Within r2SCAN, KNaNdNbO5 (P4/nmm) is found to have a static dielectric constant of 12.9. Within r2SCAN and r2SCAN+rVV10, SiP (silicon phosphide) (R-3m) is found to have a static dielectric constant of 9.6. BaCaZnAs2 (Cmc21) was studied in r2SCAN and r2SCAN+rVV10, where its static dielectric constant equals 17.4. antifluorite potassium chloroplatinate was studied in r2SCAN and r2SCAN+rVV10 (remark: has imaginary modes), where its static dielectric constant equals 6.6. NiAu2F8 (P21/c) was studied in r2SCAN+U and HSE06, where its static dielectric constant equals 4.1. Within r2SCAN and HSE06, Rb2NbF6 (P-3m1) is found to have a static dielectric constant of 7.1. Ag2PdF5 (Immm) was studied in r2SCAN and HSE06, where its static dielectric constant equals 8.6. Within r2SCAN, Rb2ZrF6 (rubidium hexafluorozirconate) (P-3m1) is found to have a static dielectric constant of 7.8. Within r2SCAN, Ca2Al2O5 (Fmmm) is found to have a static dielectric constant of 10.8. Within r2SCAN, nordenskiöldine (CaSn(BO3)2) is found to have a static dielectric constant of 8.5. RbFeS2 (Immm) was studied in r2SCAN+rVV10 and HSE06 (remark: has imaginary modes), where its static dielectric constant equals 8.0. Within r2SCAN and r2SCAN+rVV10, Sr4CaTe5 (I4/mmm) is found to have a static dielectric constant of 10.8. Within r2SCAN, CeHf7O16 (P1) is found to have a static dielectric constant of 24.5. Within r2SCAN and r2SCAN+rVV10, hydrohalite (NaCl·2H2O) is found to have a static dielectric constant of 4.6. US2O9 (P-1) was studied in r2SCAN, where its static dielectric constant equals 6.5. HfSn(BO3)2 (R-3) was studied in r2SCAN, where its static dielectric constant equals 73.8. Within r2SCAN, U3O8(OH)2 (P-1) is found to have a static dielectric constant of 11.8. BaTi8O16 (P-1) was studied in r2SCAN+U and HSE06, where its static dielectric constant equals 41.2. Within r2SCAN, CaAl2Ge2O8 (P-3) is found to have a static dielectric constant of 6.9. Within r2SCAN, CaAl2P2 (P63/mmc) is found to have a static dielectric constant of 13.9. Within r2SCAN and HSE06, PdSb2O6 (P-31m) is found to have a static dielectric constant of 9.6. Within r2SCAN, PbAl2Si2O8 (C2/c) is found to have a static dielectric constant of 9.8. Within r2SCAN+U and HSE06, La2AlCrO6 (C2/m) is found to have a static dielectric constant of 24.3. Within r2SCAN+U and HSE06, Ba2CoGe2O7 (P-421m) is found to have a static dielectric constant of 8.8. Measurements on it find a static permittivity of 8 (along c, low-temperature THz transmission). delafossite AgScO2 (R-3m) was studied in r2SCAN, where its static dielectric constant equals 12.2. SrSb2O4 (C2/m) was studied in r2SCAN and r2SCAN+rVV10, where its static dielectric constant equals 15.8. CaYAsSe (R3m) was studied in r2SCAN and r2SCAN+rVV10, where its static dielectric constant equals 17.3. Cs2KCoF6 (Immm) was studied in r2SCAN+U and HSE06, where its static dielectric constant equals 6.9. Within r2SCAN, LaZnAl11O19 (P63mc) is found to have a static dielectric constant of 12.5. SiO2 (I-42d) was studied in r2SCAN, where its static dielectric constant equals 3.8. Experiment gives SiO2 (amorphous, vitreous silica) a static permittivity of 3.8 (293 K). Mg3Al2Se6 (R3) was studied in r2SCAN and r2SCAN+rVV10, where its static dielectric constant equals 7.2. ZnSe2O5 (Pbcn) was studied in r2SCAN, where its static dielectric constant equals 11.3.